Sr2AgCuSe2F2 (P-4m2); r²SCAN; volume: 19 Å³/atom
BaSrRu$_{2}$Ge$_{2}$ (P4mm, #99); r²SCAN; volume: 25 Å³/atom
CaYPd$_{5}$Ge$_{2}$ (P4/mmm, #123); r²SCAN; volume: 18 Å³/atom
LaMg$_{5}$Sn$_{2}$ (Immm, #71); r²SCAN; volume: 26 Å³/atom
MgRh$_{2}$Bi (Fm$\bar{3}$m, #225); r²SCAN; volume: 17 Å³/atom
Na$_{2}$AgU$_{2}$Se$_{6}$ (C2/m, #12); r2SCAN+rVV10; volume: 27 Å³/atom
Ag$_{2}$Cr$_{2}$SiS$_{6}$ (C2/m, #12); r²SCAN; volume: 20 Å³/atom
AcGa (Cmcm, #63); r²SCAN; volume: 31 Å³/atom
Ag$_{3}$ReBr$_{6}$Cl$_{2}$ (C2/m, #12); r2SCAN+rVV10; volume: 26 Å³/atom
P21/c clinopyroxene LiScSi$_{2}$O$_{6}$; r²SCAN; volume: 11 Å³/atom [observed: LiScSi2O6 (C2/c): volume = 11.02 Å³/atom (diffraction)]
Ba$_{2}$ZnV$_{2}$O$_{8}$ (P2$_{1}$/c, #14); r²SCAN; volume: 15 Å³/atom [observed: volume = 15.12 Å³/atom (diffraction)]
MnIF2 (C2/m); r2SCAN+U+rVV10; volume: 19 Å³/atom
Rh$_{2}$ZnGa (Pmma, #51); r²SCAN; volume: 13 Å³/atom
NaLi2VS4 (I-42m); r²SCAN; volume: 22 Å³/atom
MnRhPt$_{6}$ (Fm$\bar{3}$m, #225); r²SCAN; volume: 15 Å³/atom
CaY$_{3}$Se$_{4}$ (I4/mmm, #139); r²SCAN; volume: 24 Å³/atom
Na$_{2}$LiI$_{2}$Br (Cmc2$_{1}$, #36); r2SCAN+rVV10; volume: 30 Å³/atom
Na$_{2}$FeSe$_{2}$ (Ibam, #72); r²SCAN; volume: 23 Å³/atom
Ca$_{2}$CuSi (P2$_{1}$/m, #11); r²SCAN; volume: 24 Å³/atom
La$_{3}$CuSn$_{2}$ (Pnma, #62); r²SCAN; volume: 30 Å³/atom
FePtAl2 (Fm-3m); r²SCAN; volume: 13 Å³/atom
Hf2ZrZnN (Cmcm); r²SCAN; volume: 17 Å³/atom
Cu2PtGa (P21/m); r²SCAN; volume: 13 Å³/atom
Na$_{2}$HgPdCl$_{6}$ (P1, #1); r2SCAN+rVV10; volume: 25 Å³/atom
BaCa$_{2}$Zn$_{2}$Ga$_{2}$ (R$\bar{3}$m, #166); r²SCAN; volume: 27 Å³/atom
LaMnRuSi$_{2}$ (I$\bar{4}$m2, #119); r²SCAN; volume: 18 Å³/atom
Fe$_{5}$IrSi$_{2}$ (P$\bar{4}$m2, #115); r²SCAN; volume: 12 Å³/atom
La$_{2}$Nb$_{3}$Si$_{4}$ (P2$_{1}$/c, #14); r²SCAN; volume: 20 Å³/atom
C$_{15}$H$_{9}$F$_{9}$Sn (P$\bar{1}$, #2); r2SCAN+rVV10; volume: 11 Å³/atom
Rb2LaGdO4 (P-3m1); r²SCAN; volume: 19 Å³/atom
Sc$_{6}$Rh$_{5}$Cu (Immm, #71); r²SCAN; volume: 17 Å³/atom
KAmNb6Cl18 (R3); r2SCAN+rVV10; volume: 24 Å³/atom